| Crystal | Symmetry | Case | Theory | Volume [Å³ per atom] | lab value |
|---|---|---|---|---|---|
| cubic PbHfO3 | - | - | r2SCAN meta-GGA | 14.0 | PbHfO3 (Pbam): volume = 14.12 Å³/atom (diffraction) |
| CrReS6 | P4/m | at 20 GPa | DFT (PBEsol) | 16.7 | - |
| GdYO3 | P3m1 | - | DFT (PBEsol) | 13.6 | - |
| Ge5Si11 | Pm | -1% biaxial strain in the (010) plane | r2SCAN meta-GGA | 20.5 | - |
| rhombohedral BiFeO3 | - | at 2.5 GPa | DFT (PBE) | 12.5 | BiFeO3 (R3c) at ambient pressure: volume = 12.36 Å³/atom (296 K, diffraction) |
| CuInAl | Fmmm | - | DFT (PBE) | 17.7 | - |
| hexagonal-diamond Ge | P6_3/mmc | - | DFT (PBEsol) | 22.9 | Ge (Fd-3m): volume = 22.64 Å³/atom (298 K, diffraction) |
| Sr2AlTaO6 | P4/mmm | -0.75% biaxial strain in the (110) plane | DFT (PBEsol) | 11.9 | - |
| Ti3IrSi4 | Pm | +1% biaxial strain in the (001) plane | DFT (PBE) | 14.8 | - |
| SnGeSTe | R3m | - | r2SCAN meta-GGA | 27.0 | - |
| GaAlSb2 | Cm | - | DFT (PBE) | 30.0 | - |
| Fe3Co10Ni | P3m1 | - | EAM (force field) | 11.2 | - |
| rock-salt BaO | Fm-3m | - | r2SCAN meta-GGA | 21.8 | - |
| Ti2Nb4C3 | P-3m1 | - | PET-OMat-S (machine-learned potential) | 14.0 | - |
| Li2MnNbO4 | Imma | +1.5% biaxial strain in the (010) plane | DFT (PBE) | 10.3 | - |
| Ag6TiMn2F18 | P-3m1 | - | PBE+U | 15.3 | - |
| D022-ordered CrNi3 | - | at 6 GPa | PET-OMat-S (machine-learned potential) | 10.6 | - |
| Zn3CdSnSiO8 | R3m | - | DFT (PBEsol) | 11.2 | - |
| Ni3Sb | P63/mmc | +1.5% biaxial strain in the (0001) plane | DFT-LDA | 12.4 | unstrained Ni3Sb (Pmmn): volume = 13.02 Å³/atom (diffraction) |
| LiCuIn2Te4 | I-4 | - | r2SCAN meta-GGA | 31.7 | - |
| BaN2 | C2/c | - | DFT (PBEsol) | 17.8 | volume = 18.39 Å³/atom (295 K, diffraction) |
| CSi2 | Imm2 | - | GFN1-xTB (tight binding) | 14.3 | - |
| GaAl2Sb3 | I-4m2 | - | DFT (PBEsol) | 29.1 | - |
| Al2RuFeO6 | R3 | - | PET-OMat-S (machine-learned potential) | 9.9 | - |